DFT results

Formula & Space group & System & experimental value & Method & Remark & Result \\
\hline
Nb2Ni4Al3Ge3 & I4/mmm & at 5 GPa & - & MACE-MPA-0 (machine-learned potential) & - & lowest zone-centre optic mode frequency (negative when imaginary) 76.15 cm-1 \\
Zn$_3$HfLi$_2$ & No. 123 & - & - & DFT (r2SCAN) & without LO-TO splitting & highest phonon wavenumber at q = 0 (without LO–TO splitting) 369 cm-1 \\
HfBaAs$_2$O$_8$ & No. 12 & - & - & DFT-PBEsol & - & volume 15.8 Å^3/atom \\
InNaCs$_2$I$_4$ & No. 10 & under biaxial strain of +3% in the (001) plane & - & hybrid DFT (HSE06) & - & theoretical bandgap 3.42 eV \\
MoLiCl$_6$ & No. 148 & - & - & DFT (r2SCAN) & - & volume 23.0 Å^3/atom \\
MnTe & P42/mnm & - & MnTe (F-43m): highest zone-centre phonon 190 cm⁻¹ (film, 17 K, Raman scattering) & DFT (r2SCAN) & not the ground state; without LO-TO splitting & highest phonon wavenumber at q = 0 (without LO–TO splitting) 192 cm-1 \\
Ga$_2$Pd$_4$YCa & No. 187 & - & - & DFT (r2SCAN) & - & ΔH$_f$ -0.84 eV/atom \\
ordered PdGe$_{0.5}$Si$_{0.5}$ & No. 99 & - & - & hybrid DFT (HSE06) & - & near-Fermi-level density of states (DOS, window half-width ≈ 0.2 eV) 0.197 states/eV per atom \\
AlGeO$_3$ & No. 162 & - & - & SCAN & - & directionally averaged hole effective mass (harmonic mean) 0.677 mₑ \\
Ni$_4$SnZr & No. 216 & 2.5 GPa & - & DFT (r2SCAN) & without LO-TO splitting & highest phonon wavenumber at q = 0 (without LO–TO splitting) 359 cm-1 \\
α-PbO2-type tin(IV) oxide & - & - & SnO2 (cassiterite, P42/mnm): formation enthalpy -580.8 kJ/mol (298.15 K) & DFT (LDA) & doubtful: it includes the strain energy of another functional's geometry & ΔH$_f$ -2.09 eV/atom \\
BaO & F-43m & - & BaO (Fm-3m): formation enthalpy -548 kJ/mol (quoted experimental value) & DFT (LDA) & - & ΔH$_f$ -2.81 eV/atom \\